{"formula": "Cs3KCd2Pb2", "sg": "Pm", "xc": "r2SCAN", "average volume of cesium atoms by Bader partitioning [Å3]": 45.4, "average volume of potassium atoms by Bader partitioning [Å3]": 29.0, "average volume of cadmium atoms by Bader partitioning [Å3]": 41.1, "average volume of lead atoms by Bader partitioning [Å3]": 59.7}
{"formula": "Y4Pt2Zn", "sg": "R-3m", "xc": "r2SCAN", "interband imaginary permittivity ε″ at 0.5 eV": 77, "interband imaginary permittivity ε″ at 0.75 eV": 60, "interband imaginary permittivity ε″ at 1 eV": 32, "interband imaginary permittivity ε″ at 1.25 eV": 23, "interband imaginary permittivity ε″ at 1.5 eV": 15, "interband imaginary permittivity ε″ at 2 eV": 8.5}
{"formula": "Ba4Ir3O10", "sg": "P21/c", "xc": "r2SCAN", "11 component of the elastic stiffness tensor in Voigt notation [GPa]": 182, "12 component of the elastic stiffness tensor in Voigt notation [GPa]": 82.4, "13 component of the elastic stiffness tensor in Voigt notation [GPa]": 78.3, "22 component of the elastic stiffness tensor in Voigt notation [GPa]": 165, "23 component of the elastic stiffness tensor in Voigt notation [GPa]": 85.2, "33 component of the elastic stiffness tensor in Voigt notation [GPa]": 158}
{"formula": "Cs2RuBr5Cl", "sg": "I4mm", "xc": "r2SCAN+rVV10", "in-plane (ab) hole effective mass [mₑ]": 2.0}
{"formula": "MgAg2", "sg": "I4/mmm", "xc": "r2SCAN", "partial DOS of Ag 4d states at E_F per eV and Ag atom": 0.029}
{"formula": "Ti4TaCo", "sg": "Cmmm", "xc": "r2SCAN", "density of electronic states at ε_F [per eV per atom]": 1.00}
{"formula": "orthorhombic FeGaO3", "sg": "Pna21", "xc": "r2SCAN+U", "magnetization M [Bohr magnetons per atom]": 0.00, "experimental value": "saturation moment per atom = 0.09 μB (orthorhombic Pc2_1n, ceramic, 5 K, vibrating sample magnetometry)"}
{"formula": "CuP4", "sg": "P21/c", "xc": "r2SCAN", "real part ε_1 of the complex permittivity for 633 nm light": 10, "dielectric loss factor ε″ at 633 nm wavelength": 7.3}